First-principles data

1. TaRhAgCu (F-43m, #216): OFR2 mean atomic volume 15 Å3/atom
2. PbZnSSe (P63mc): LDA mean atomic volume 24 Å3/atom
3. ordered KAl<sub>0.5</sub>Ga<sub>0.5</sub>Te<sub>2</sub> (I-42m, #121): r2SCAN+D3(BJ)-ATM mean atomic volume 32 Å3/atom
4. NiAl3 (C2/m), +2% uniaxial strain along [100]: r²SCAN mean atomic volume 14 Å3/atom
5. Hf<sub>2</sub>CS MAX phase (P6<sub>3</sub>/mmc, #194): r2SCAN+SOC mean atomic volume 15 Å3/atom
6. ZrAuIn<sub>2</sub> (P4/mmm, #123): MACE-MPA-0 (machine-learned potential) mean atomic volume 21 Å3/atom
7. MgGeO3 (R32): LDA mean atomic volume 9 Å3/atom [experimental value: MgGeO3 (C2/c): volume = 10.88 Å³/atom (293 K, diffraction)]
8. CsRbGeBr<sub>3</sub>Cl (I4mm, #107): PBEsol mean atomic volume 36 Å3/atom
9. Sc<sub>2</sub>NiP (Amm2, #38): r²SCAN mean atomic volume 17 Å3/atom
10. VTiSiC<sub>3</sub> (P3m1, #156), at 6 GPa: r2SCAN+D3(BJ)-ATM mean atomic volume 11 Å3/atom
11. Sc<sub>2</sub>ZnAl<sub>3</sub> (R-3m, #166), +1.5% biaxial strain in the (0001) plane: PBEsol mean atomic volume 18 Å3/atom
12. AlN (P42/mnm): PBEsol mean atomic volume 11 Å3/atom [experimental value: AlN (P63mc): volume = 10.43 Å³/atom (diffraction)]
13. YCuAl5 (P4/mmm): PBEsol mean atomic volume 18 Å3/atom
14. CaHf<sub>2</sub>Ir<sub>2</sub> (I4/mmm, #139): LDA mean atomic volume 21 Å3/atom
15. LaAuSe<sub>2</sub> (Pnnm, #58): r²SCAN mean atomic volume 29 Å3/atom
16. Ag2Cu2Sn (I4mm): HISS mean atomic volume 17 Å3/atom